{"formula": "Mg3Rh2PdIn3", "sg": "P-62m", "xc": "PET-OMat-S (machine-learned potential)", "atomic volume [Å³/atom]": 18.3}
{"formula": "HfAgNiAl", "sg": "P63mc", "xc": "AM05", "atomic volume [Å³/atom]": 15.8}
{"formula": "Mg3Zn2S3Se2", "sg": "R3m", "case": "at 1 GPa", "xc": "PBEsol", "atomic volume [Å³/atom]": 22.2}
{"formula": "CaMnF6", "sg": "#148", "case": "[0001] axis strained uniaxially by -3%", "xc": "HISS", "atomic volume [Å³/atom]": 15.8}
{"formula": "CaPbTi2O6", "sg": "P4mm", "xc": "LDA", "atomic volume [Å³/atom]": 11.6}
{"formula": "chalcopyrite CdSnAs2", "sg": "#122", "case": "(100)-plane biaxial strain: -1.5%", "xc": "SG4", "atomic volume [Å³/atom]": 27.6}
{"formula": "BaAsBS4", "sg": "C2/m", "xc": "r²SCAN", "atomic volume [Å³/atom]": 25.7}
{"formula": "Rb3Cr3TeS5", "sg": "#8", "xc": "r²SCAN", "atomic volume [Å³/atom]": 23.2}
{"formula": "Sr2WAlO6", "sg": "#225", "xc": "PET-MAD-S 1.6 (machine-learned potential)", "atomic volume [Å³/atom]": 11.6}
{"formula": "Pd5In", "sg": "P2/m", "xc": "PET-OMAD-S (machine-learned potential)", "atomic volume [Å³/atom]": 15.2}
{"formula": "Mg2Os2P", "sg": "#127", "xc": "HSE06", "atomic volume [Å³/atom]": 15.9}
{"formula": "Au4Ag3", "sg": "#139", "xc": "SevenNet-l3i5 (machine-learned potential)", "atomic volume [Å³/atom]": 18.1}
{"formula": "GdSeF", "sg": "#129", "xc": "HSE06", "atomic volume [Å³/atom]": 18.3}
{"formula": "zinc-blende ZnSe", "sg": "F-43m", "case": "at 1 GPa", "xc": "optB88-vdW", "atomic volume [Å³/atom]": 23.4, "lab value": "ZnSe (F-43m) at ambient pressure: volume 22.55 Å³/atom (diffraction)"}
{"formula": "RaCd2Bi2", "sg": "P-3m1", "xc": "PBEsol", "atomic volume [Å³/atom]": 34.8}
{"formula": "B6N5As", "sg": "#25", "xc": "MS0", "atomic volume [Å³/atom]": 7.0}
{"formula": "Sr2AgAuO4", "sg": "#12", "xc": "LDA", "atomic volume [Å³/atom]": 14.8}
{"formula": "RbNa2BN2", "sg": "#139", "xc": "HSE06", "atomic volume [Å³/atom]": 15.9}
{"formula": "Ni2GeO4", "sg": "#227", "case": "pressurized to 8 GPa", "xc": "MS-B86bl", "atomic volume [Å³/atom]": 9.8}
{"formula": "Mg4YSc3Ir2", "sg": "#38", "case": "(010)-plane biaxial strain: -2.25%", "xc": "MS-B86bl", "atomic volume [Å³/atom]": 21.5}
{"formula": "MgSnF6", "sg": "#148", "xc": "r²SCAN", "atomic volume [Å³/atom]": 13.4}
{"formula": "BeCd3Te3Se", "sg": "#160", "xc": "MACE-MPA-0+D3(BJ) (machine-learned potential)", "atomic volume [Å³/atom]": 29.6}
{"formula": "BaMgAl2Ga", "sg": "#22", "xc": "r²SCAN+D3(BJ)-ATM", "atomic volume [Å³/atom]": 24.4}
{"formula": "TiWC", "sg": "P31m", "xc": "PET-OMAD-S (machine-learned potential)", "atomic volume [Å³/atom]": 12.4}